crystal	space group	system	theory	remark	result	lab value
Cl1 F1 K2	Pma2, #28	-	PBEsol	-	computed E_g 4.9 eV	-
Ag1 Al3 Cu2	P2/m, #10	-	LDA	-	electronic density of states near the Fermi level (within about 0.2 eV) 0.317 states/eV per atom	-
Fe2 Ge2 La1 (101)	I4/mmm, #139	t_film = 3.8 Å	PBEsol	doubtful	electron work function 4.7 eV	-
Co9 Ta2 Ti1	P4/mmm, #123	-	PBEsol	-	electronic density of states near the Fermi level (within about 0.4 eV) 1.148 states/eV per atom	-
GeSb₂Te₄ (GST124)	R3m, #160	two-dimensional crystal, 1L	rev-vdW-DF2	doubtful	ionisation energy 5.3 eV	-
C1 Hf5 N4	Immm, #71	Cl_N center (site 2 of 2), dopant: Cl, 25%	PBEsol	-	electronic density of states near the Fermi level (within about 0.4 eV) 0.412 states/eV per atom	-
Co1 Ni1 Si3 Ti1	R3m, #160	Sc_Ti center, biaxially strained by -1% in the ordered crystal's own (0001) plane, 1 out of 4	LAK	doubtful: it includes the strain energy of another functional's geometry	ΔE_sub 0.8 eV	-
Au1 Cu1 In1 (001)	Cmcm, #63	t_film = 11.3 Å	LDA (VWN)	doubtful: it includes the strain energy of another functional's geometry	surface formation energy 1.2 J/m^2	-
Co₉S₈ (nonacobalt octasulfide)	I4/mmm, #139	Ni_Co center (6-fold site), 1 out of 18	r2SCAN	-	electronic density of states near the Fermi level (within about 0.4 eV) 0.449 states/eV per atom	-
Hf1 N3 Zr2	P-3m1, #164	-	r²SCAN+rVV10	-	electronic density of states near the Fermi level (within about 0.2 eV) 0.292 states/eV per atom	-
SrLaGaO₄ (strontium lanthanum gallate)	I4mm, #107	(100) surface plane, t_film = 5.8 Å	LAK	-	ionisation energy 4.5 eV	-
C2 Si1 W1	P6₃mc, #186	-	PBE	-	enthalpy of formation 0.3 eV atom⁻¹	-
Pb3 S2 Se1	C2/m, #12	Bi_Pb center (next to 3 S and 3 Se), dopant: Bi, 16.7%	PBE	-	computed occupied-unoccupied gap 0.000 eV	-
Bi4 Ca1 Cd1 O12	Pm, #6	-	WC	-	computed maximum bandgap in the neighbourhood of the Fermi energy 0.332 eV; computed occupied-unoccupied gap 0.332 eV	-
C	R-3m	-	rev-vdW-DF2	-	a-axis length 2.465 Å; lattice constant c 20.43 Å; mass per unit volume 2.227 g/cm3; mean nearest-neighbour distance 1.423 Å; mean layer spacing 3.405 Å	C (fcc): density = 3.515 g/cm³
AgAlSeTe	C2	-	PBEsol	-	V/N 27 Å3/atom	-
Co1 Ge6 Ni1 Ru1	P3m1, #156	In_Ge center (next to 1 Co, 6 Ge and 3 Ru), 1 out of 24	PBE	-	electronic density of states near the Fermi level (within about 0.4 eV) 0.423 states/eV per atom	-
As1 Br1 Ta1	-	v_Br⁰ center in a sheet, 36-atom host supercell	r2SCAN	doubtful	electron work function 3.9 eV	-
L12 PtNi3	Pm-3m	(111) surface, 4.2 Å film	PBEsol	-	electron work function 5.3 eV	-
Li2Sn5	P4/mbm	-	PBE	-	V/N 24 Å3/atom	volume = 23.56 Å³/atom (diffraction)
Ni3 Pd2	I4/mmm, #139	-	PBE	-	V/N 13 Å3/atom	-
SnO₂ (stannic oxide)	P3₁21, #152	(0001) surface plane, t_film = 10.4 Å	RPBE	doubtful: it includes the strain energy of another functional's geometry	surface formation energy 0.7 J/m^2	-
ferroelectric sodium nitrite (010)	-	t_film = 5.4 Å	r2SCAN	-	mean nearest-neighbour distance 1.518 Å; film thickness (nucleus to nucleus) 4.812 Å; shortest interatomic contact 1.237 Å	-
Ga2 In3 P3 Sb2	Cm, #8	-	PBE	-	V/N 28 Å3/atom	-
GaAlP2	P-4m2	neutral Ga vacancy, 32-atom cell	PBEsol	doubtful: the moment doesn't fit the electron count, so bands are partly filled on this k-mesh	net μ_spin per cell 1.888 Bohr magnetons; highest spin moment of any atom 0.139 Bohr magnetons	-
Mg6SiGe2	Immm	Sb substituting for Ge, 12.5% Sb	PBEsol	-	a-axis length 4.523 Å; lattice parameter b 6.379 Å; lattice constant c 13.49 Å; mean distance between the dopant and its 8 nearest neighbours 2.910 Å; ΔV/V (per-atom volumes) 1.457 %	-
Pb2 Si1 Sn1	P3m1, #156	-	LAK	-	electronic density of states near the Fermi level (within about 0.4 eV) 0.208 states/eV per atom; ΔE_mix vs. P3m1 SnSi₃ and P3m1 SnPb₃ 215.5 meV atom⁻¹	-
Cd1 Mg1	P3m1, #156	Li_Mg center (site 2 of 3), dopant: Li, 16.7%	PW91	-	electronic density of states near the Fermi level (within about 0.4 eV) 0.350 states/eV per atom	-
Hf2Se3Te	P21/m	neutral Se vacancy (site 1 of 3), 24-atom cell, from the pure elements	PBE	doubtful: it includes the strain energy of another functional's geometry	defect formation enthalpy ΔH_f 3.6 eV	-
Al4 Mg1 O8 Zn1	F-43m, #216	-	PBEsol	-	enthalpy of formation -2.9 eV atom⁻¹	-
Cd1 Ge1 O4 Zn1	Pmma, #51	-	LDA	-	V/N 11 Å3/atom	-
alpha-calcium (110)	-	t_film = 7.8 Å	r2SCAN	-	electronic density of states near the Fermi level (within about 0.2 eV) 1.214 states/eV per atom	-